Simulation summary

## WC-type RuB
optPBE-vdW results
enthalpy of formation: -0.30 eV/atom

## CaCu2O4 (space group Pmna)
DFT-PBEsol results
enthalpy of formation: -1.32 eV/atom

## KHBr$_{2}$ (space group I4/mcm, tetragonal)
SCAN results
enthalpy of formation: -1.23 eV/atom

## NbNiCuAl (space group F$\bar{4}$3m, cubic)
optB86b-vdW results
remark: doubtful: it includes the strain energy of another functional's geometry
enthalpy of formation: -0.27 eV/atom

## Sb4TeSe3Br4 (space group P3m1)
MACE-MPA-0+D3(BJ) (machine-learned potential) results
enthalpy of formation: -0.54 eV/atom

## SrCa$_{3}$Rh$_{2}$Ag$_{2}$N$_{2}$ (space group Fmmm, orthorhombic)
DFT-r2SCAN results
enthalpy of formation: -0.58 eV/atom

## Zr$_{3}$RuRh$_{2}$ (space group P$\bar{3}$m1, trigonal)
DFT-HSE06 results
remark: doubtful: it includes the strain energy of another functional's geometry
enthalpy of formation: -0.88 eV/atom

## HfMoSi (space group Pnma)
SevenNet-l3i5 (machine-learned potential) results
enthalpy of formation: -0.73 eV/atom

## Sr$_{4}$Zn$_{2}$Sb$_{3}$P (space group Cm, monoclinic)
DFT-PBEsol results
enthalpy of formation: -0.85 eV/atom

## CsRbHg$_{3}$Sn$_{2}$S$_{8}$ (space group P1, triclinic)
DFT-HSE06 results
remark: doubtful: it relaxed to a cell whose proportions differ from the given one's by over 8%
enthalpy of formation: -0.62 eV/atom

## Ba2Pd4AuSn3 (space group P-4m2)
MACE-MPA-0 (machine-learned potential) results
enthalpy of formation: -0.67 eV/atom

## Cu$_{2}$Ru$_{3}$O$_{8}$ (space group C2/m, monoclinic)
DFT-PBEsol results
remark: doubtful
enthalpy of formation: -0.86 eV/atom

## SrMgZnAuGa2 (space group C2/m)
DFT-r2SCAN results
enthalpy of formation: -0.50 eV/atom

## RbPO$_{3}$ (space group P2$_{1}$/c, monoclinic)
DFT-HSE06 results
enthalpy of formation: -2.35 eV/atom
experiment: formation enthalpy -1237 kJ/mol (298.15 K, National Bureau of Standards evaluation of decomposition pressures)

## Ga$_{2}$InAlCu$_{2}$Ag$_{2}$Se$_{4}$Te$_{4}$ (space group #5)
DFT-r2SCAN results
enthalpy of formation: -0.46 eV/atom

## AlY$_{4}$Cl$_{5}$ (space group #12)
PET-MAD-S 1.6 (machine-learned potential) results
enthalpy of formation: -1.85 eV/atom

## AgBiOSe (space group P4/nmm)
MACE-MPA-0 (machine-learned potential) results
enthalpy of formation: -0.72 eV/atom

## Y$_{6}$PSe$_{3}$S$_{2}$ (space group C2/m, monoclinic)
DFT-HSE06 results
remark: doubtful: it includes the strain energy of another functional's geometry
enthalpy of formation: -2.10 eV/atom

## Zr$_{3}$IrGa$_{5}$ (space group P$\bar{6}$2m, hexagonal)
BEEF-vdW results
remark: doubtful: it includes the strain energy of another functional's geometry
enthalpy of formation: -0.62 eV/atom

## Ca$_{2}$Au$_{10}$AlGa (space group P$\bar{4}$m2, tetragonal)
DFT-HSE06 results
remark: doubtful: it includes the strain energy of another functional's geometry
enthalpy of formation: -0.45 eV/atom

## BaTi4S8 (space group R-3m)
BLYP results
remark: doubtful: it includes the strain energy of another functional's geometry
enthalpy of formation: -1.56 eV/atom

## RhAl$_{4}$Ge (space group I4$_{1}$/amd, tetragonal)
DFT (LDA) results
remark: doubtful: it includes the strain energy of another functional's geometry
enthalpy of formation: -0.44 eV/atom

## Mg$_{2}$In$_{3}$ (space group R$\bar{3}$m, rhombohedral)
PET-MAD-S 1.6 (machine-learned potential) results
enthalpy of formation: -0.09 eV/atom

## Pd$_{2}$AsTe (space group P2$_{1}$/c, monoclinic)
OFR2 results
remark: doubtful: it includes the strain energy of another functional's geometry
enthalpy of formation: -0.33 eV/atom

## Ba$_{3}$In$_{2}$Sb$_{4}$ (space group C2/m, monoclinic)
AM05 results
remark: doubtful: it includes the strain energy of another functional's geometry
enthalpy of formation: -0.78 eV/atom

## Li$_{2}$HfBr$_{6}$ (space group P$\bar{3}$1m, trigonal)
rev-vdW-DF2 results
enthalpy of formation: -1.75 eV/atom

## Al2O3 (space group P21/c)
BLYP results
remark: doubtful: it includes the strain energy of another functional's geometry
enthalpy of formation: -3.11 eV/atom
experiment: Al2O3 (phase not stated): formation enthalpy -1676 kJ/mol, or -3.474 eV/atom (298.15 K)

## La3GaB (space group C2/m)
TM results
remark: doubtful: it includes the strain energy of another functional's geometry
enthalpy of formation: -0.16 eV/atom

## Mg$_{2}$NiAl$_{3}$ (space group P6$_{3}$/mmc, hexagonal)
SevenNet-l3i5 (machine-learned potential) results
enthalpy of formation: -0.26 eV/atom

## Cs$_{2}$Tl$_{3}$I$_{5}$ (space group C2/m, monoclinic)
DFT-HSE06 results
enthalpy of formation: -1.17 eV/atom

## RbHgF$_{2}$Br (space group P2$_{1}$/m, monoclinic)
DFT-r2SCAN results
enthalpy of formation: -1.85 eV/atom

## Sc$_{2}$FeRuCo$_{4}$C$_{2}$ (space group I4/mmm, tetragonal)
WC results
remark: doubtful: it includes the strain energy of another functional's geometry
enthalpy of formation: -0.32 eV/atom